Calculated properties

HfZrTiN3 (P3m1)
functional: PBE
remark: doubtful: it includes the strain energy of another functional's geometry
ΔE_f: -1.7 eV/atom

InGaTe2, two-dimensional (2D) nanosheet
functional: MS2
E_vac − E_CBM: 3.8 eV

monoclinic SnGeSb2Se5 (Cm)
functional: PBE
volume per atom: 29 Å³ per atom

tetragonal Cs4LiFeBr8 (P4/mmm), neutral V_Cs defect, 28-atom cell
functional: WC
remark: doubtful: the moment doesn't fit the electron count, so bands are partly filled on this k-mesh
net magnetic moment of the simulation cell (spin only): 6.589 μB
highest spin moment of any atom: 2.757 μB

orthorhombic In2PBr (Pmn2_1)
functional: PBE+rVV10L
remark: doubtful: the gap is so narrow that the bands may be inverted
hole conductivity effective mass (directional harmonic mean): 0.562 mₑ

hexagonal PbS (P6_3mc), neutral V_S defect, 36-atom cell
functional: r²SCAN+rVV10
mean outward NN displacement Δr around the defect: -0.111 Å
largest host-atom relaxation distance: 0.160 Å

monoclinic Mg2SnSiN4 (Pc)
functional: SevenNet-0 (machine-learned potential)
elastic-constant Debye temperature T_D: 597.8 K

tetragonal CdSc2Se4 (P-42m)
functional: LDA
volume per atom: 27 Å³ per atom

hexagonal Ti7Nb3Si6 (P-62m)
functional: r2SCAN
ΔE_f: -0.8 eV/atom

orthorhombic HfN (Immm)
functional: PBEsol
DOS within ~0.4 eV of E_F: 0.295 states/eV per atom
polarization-averaged intraband plasma energy: 9.370 eV
direction-averaged resistivity scaling figure of merit (ρ_0λ): 6.448 10⁻¹⁶ Ω m²
observed: HfN (Fm-3m): plasma energy = 8.01 eV (film, 295 K, Drude-Lorentz fit to published optical spectra)

cubic SrF2(1 1 0) surface (Fm-3m), 10.2 Å film
functional: r2SCAN
E_vac − E_CBM: 0.5 eV

monoclinic BiSb3Te6 (Cm), two-dimensional (2D) nanosheet, 3 layers
functional: PBE+D3(BJ)
hole conductivity effective mass (directional harmonic mean): 0.327 mₑ

TiMo5 (P2/m), (100) surface, 5.5 Å film
functional: PBE
vacuum work function: 3.9 eV

β-FeB(0 1 0) surface, 5.9 Å film
functional: CHGNet 0.3.0 (machine-learned potential)
surface energy γ: 1.7 J/m2

D022 VAl3(1 0 0) surface (I4/mmm), 7.5 Å film
functional: WC
total magnetic moment per atom: 0.1 Bohr magnetons per atom

orthorhombic In2Te5 (Cmc2_1), two-dimensional (2D) nanosheet, 1 layer
functional: HSE06@PBE
E_vac − E_CBM: 3.7 eV

trigonal Nb2C(10-10) surface (P-3m1), 21.7 Å film
functional: revPBE
remark: doubtful: it includes the strain energy of another functional's geometry
surface energy γ: 3.0 J/m2

rock-salt NaH, Al_Na defect, 1 in 16
functional: PET-OMat-S (machine-learned potential)
energy of substitution: 2.2 eV

hcp Co(0001) surface (P6_3/mmc), 6.0 Å film
functional: PBE
DOS within ~0.2 eV of E_F: 1.195 states/eV per atom
spin polarisation of the electronic states near the Fermi level: -74.75 %
highest spin moment of any atom: 1.759 μB

monoclinic GeSb2Se2Te2 (Cm)
functional: rVV10
average interlayer spacing: 13.61 Å

tetragonal InGa2Sb3(1 0 0) surface (I-4m2), 6.6 Å film
functional: r2SCAN
nearest-neighbor distance averaged over all atoms: 2.697 Å
z_max − z_min of the slab's atomic positions: 5.086 Å
minimum distance between any two atoms: 2.656 Å

WN (P63mc), (11-20) surface, 7.2 Å film
functional: PBEsol
surface energy γ: 1.8 J/m2

Ta2O5 (Cmmm), W substituting for Ta, 1 in 8
functional: PBEsol
cell parameter a: 3.830 Å
unit-cell parameter b: 12.99 Å
lattice constant c: 3.852 Å
average distance from the dopant site to its 6 nearest neighbors: 1.942 Å
change in average atomic volume: -0.622 %

monoclinic MgSiO3(1 0 0) surface (C2/m), 18.5 Å film
functional: MACE-MPA-0 (machine-learned potential)
surface energy γ: 0.2 J/m2

skippenite (Bi2Se2Te) (R-3m), two-dimensional (2D) nanosheet, 3 layers
functional: LAK
computed smallest direct gap: 1.121 eV
observed: bulk Bi2Se2Te (alloy, R-3m): band gap = 0.25 eV (ARPES at 10-80 K)

cubic Mg3ZnO4 (Pm-3m), neutral V_Zn defect, 32-atom cell
functional: revTPSS
computed largest energy gap near the Fermi level: 2.855 eV
computed energy of the lowest unoccupied state relative to the highest occupied state: 0.000 eV

cubic Ca2OsH6 (Fm-3m)
functional: r²SCAN+SOC
volume per atom: 10 Å³ per atom

LaGd3O6 (Pm), neutral O vacancy (site 3 of 6), 30-atom cell
functional: PBE
net magnetic moment of the simulation cell (spin only): 63 μB
highest spin moment of any atom: 6.769 μB

rhombohedral MoAsF (R3m), two-dimensional (2D) nanosheet, 3 layers
functional: PBE
remark: doubtful
E_vac − E_CBM: 5.4 eV

cubic Li2CdPd (Fm-3m)
functional: LAK
DOS within ~0.4 eV of E_F: 0.250 states/eV per atom

rhombohedral LiAc4HgGe2 (R-3m)
functional: r2SCAN
DOS within ~0.4 eV of E_F: 0.807 states/eV per atom

cubic Hf3ZrN4 (Pm-3m), C_N defect (next to 6 Hf), 25% C
functional: LDA
remark: doubtful
DOS within ~0.4 eV of E_F: 0.262 states/eV per atom